crystal & space group & system & method & remark & result & experiment \\
\hline
trigonal HfZrS$_4$ & P$\bar{3}$m1 & -4.5% uniaxial strain along [1-100], other dimensions held & GGA-PBEsol & - & electron effective mass 0.40 m_0 & - \\
tetragonal SnSi$_4$Ge$_5$ & I$\bar{4}$ & -1.6% uniaxial strain along [001] & PET-OMat-S (machine-learned potential) & - & volume per atom 23.1 Å3/atom & - \\
cubic Ge$_3$N$_4$ & I$\bar{4}$3d & - & GGA-PBE & doubtful: it includes the strain energy of another functional's geometry & E$_f$ 0.01 eV per atom & Ge3N4 (phase not stated): formation enthalpy -61.9 kJ/mol (298 K) \\
tetragonal Mg$_2$SnSiAs$_4$ & I$\bar{4}$ & -3% biaxial strain in the (110) plane, other dimensions held & HSE06 hybrid DFT & - & calculated E$_g$ 1.91 eV & - \\
Ni4GeSi3 & R3 & - & r2SCAN meta-GGA & doubtful: it includes the strain energy of another functional's geometry & E$_f$ -0.28 eV per atom & - \\
orthorhombic Hf$_3$Ti$_2$NbN$_6$ & Amm2 & - & GGA-PBE & - & density of states within about 0.4 eV of the Fermi energy 0.353 states/eV per atom & - \\
rhombohedral Li$_2$Sb$_2$O$_3$Te$_3$ & R3 & -3% uniaxial strain along [0001] & GGA-PBEsol & - & unit-cell parameter a 5.665 Å; lattice parameter c 21.89 Å; crystal density 5.634 g/cm3; average nearest-neighbor distance 2.336 Å; shortest Te–neighbor distance in the first coordination shell 2.902 Å; d$_{max}$ from Te to its first coordination shell 3.317 Å & - \\
monoclinic Mg$_3$CdZn$_4$O$_8$ & Pm & +2.4% biaxial strain in the (001) plane, other dimensions held & SevenNet-0 (machine-learned potential) & - & strain energy per atom 11.74 meV/atom; avg. in-plane stress (+ = tension) 5.803 GPa & - \\
tetragonal CdZnTe$_2$ & P$\bar{4}$m2 & - & PBE+SOC & - & calculated E$_g$ (direct) 0.685 eV & - \\
rhombohedral FeNiO$_2$ & R$\bar{3}$m & - & DFT-LDA & - & density of states within about 0.4 eV of the Fermi energy 1.142 states/eV per atom; near-E$_F$ spin polarization -60.19 %; maximum spin magnetic moment on a single atom 3.600 μ_B & - \\
Sc$_2$Sb$_2$S$_3$Te$_2$Se & - & free-standing 2D crystal & AM05 & - & electron effective mass 0.61 m_0 & - \\
trigonal MgZnO$_2$ & P3m1 & P3m1 order with 25% unlike pairs & HSE06@PBE & - & calculated E$_g$ 3.31 eV & MgZnO2 (alloy, P63mc): band gap 4.5 eV (film) \\
tetragonal Sn$_2$HfZrO$_6$ & P4/mmm & - & MACE-MPA-0 (machine-learned potential) & - & volume per atom 14.5 Å3/atom & - \\
cubic Sr$_2$TiSnO$_6$ & Fm$\bar{3}$m & - & r2SCAN meta-GGA & - & E$_f$ -2.99 eV per atom & - \\
hexagonal Ni$_6$BSn$_2$ & P$\bar{6}$2m & - & GGA-PBEsol & - & volume per atom 12.1 Å3/atom & - \\
monoclinic Cd$_3$ZnSe$_4$ & P2$_1$ & - & PET-OMAD-S+D3(BJ) (machine-learned potential) & - & volume per atom 25.7 Å3/atom & - \\